| Crystal | Space group | Case | measured | Method | Remark | CBM effective mass [mₑ] |
|---|---|---|---|---|---|---|
| YGaAl2N4 | C2/m | +1% uniaxial strain along [100] | - | DFT-LDA | - | 0.43 |
| TiLa2CaO6 | No. 14 | +0.75% uniaxial deformation along [010] | - | DFT-LDA | - | 1.51 |
| GaInZn3O6 | No. 160 | +3% uniaxial deformation along [0001] | unstrained GaInZn3O6 (R-3m): electron mass = 0.2 m_e (Seebeck coefficient against carrier density) | GGA-PBE | doubtful: the differences between the cells may be largely numerical noise or rounding | 0.16 |
| ordered AlP0.75As0.25 | No. 6 | (100) plane strained biaxially by +1.5%, remaining dimensions unchanged | - | GGA-PBEsol | doubtful | 0.32 |